First-principles data

crystal	space group	system	method	remark	result	observed
TiMoReS6	P3m1, #156	at p = 2 GPa	rVV10	-	net magnetic moment μ 0.07 μB per atom	-
Ca2WTiO6	C2/m, #12	-	r²SCAN+rVV10	-	calculated band gap Eg 0.00 eV	-
Sr4CaTe5	R-3m	-	GGA-PBEsol	-	electron effective mass m* 0.33 m₀	-
BaLaAgSe3	P2_1/m, #11	-	HSE	-	calculated minimum vertical band gap 1.950 eV; median photon energy of the optical transitions 6.019 eV	-
WMo3SSe7	Pm, #6	-	vdW-DF2	-	cell volume per atom 23.0 Å³ per atom	-
Cd3Zn5S4Se4	P3m1, #156	at p = 6 GPa	GGA-PBEsol	-	calculated band gap Eg 0.83 eV	-
Ca8Cu	Fm-3m, #225	-	PET-OMat-S (machine-learned potential)	-	lowest q = 0 optical phonon frequency ν_opt (minus sign if imaginary) 65.78 cm⁻¹	-
LaRhAl4Si2	P4/mmm	-	PET-MAD-S 1.6 (machine-learned potential)	-	polycrystalline shear modulus in the Voigt-Reuss-Hill approximation 59.91 GPa; modulus of elasticity (Hill average) 148.7 GPa; elastic modulus C11 179.1 GPa; elastic modulus C12 46.30 GPa; elastic modulus C13 64.92 GPa; elastic modulus C33 152.5 GPa	-
Ti3Co3Ge2Si	P-62m, #189	uniaxial strain ∥ [11-20]: -1%	GGA-PBEsol	-	average DOS within approximately ±0.2 eV of the Fermi level 0.813 states/eV per atom; maximum atom-resolved spin moment 0.002 Bohr magnetons; energy relative to the unstrained structure 0.915 meV per atom; uniaxial tensile stress (negative in compression) -2.266 GPa	-
L21 TiFe2Ga	-	(001) in-plane biaxial strain of -1.5%	MACE-MPA-0 (machine-learned potential)	-	cell volume per atom 12.3 Å³ per atom	unstrained TiFe2Ga (Fm-3m): volume = 12.54 Å³/atom (diffraction)
Sn5S2SeTe2	C2/m, #12	constrained to the Pb5S2SeTe2 lattice	r²SCAN	-	mean nearest-neighbour distance 2.968 Å; average distance from the Sn site to its 6 nearest neighbors 3.127 Å	-
HgZnSe2	Cm	+1.5% uniaxial strain along [11-20], other dimensions held	HSE	-	mean nearest-neighbour distance 2.530 Å; shortest Se–neighbor distance in the first coordination shell 2.467 Å; d_max from Se to its first coordination shell 2.659 Å	-
C14H10	P21	at 1 GPa	r²SCAN+rVV10	doubtful	electron effective mass m* 2.61 m₀	-
MnPt4Ni3	I4/mmm, #139	-	PBEsol+DMFT	-	largest screened d-shell local moment in the paramagnetic phase 3.678 Bohr magnetons; largest instantaneous d-shell magnetic moment 3.834 Bohr magnetons	-
ScZrCoSi2	C2/m, #12	-	N12	-	cell volume per atom 15.4 Å³ per atom	-
SnGeO3	R-3	+1% uniaxial strain along [11-20]	rev-vdW-DF2	-	harmonic average of the effective mass of holes over crystal directions 0.600 m₀; energy relative to the unstrained structure 0.680 meV per atom; uniaxial tensile stress (negative in compression) 1.581 GPa	-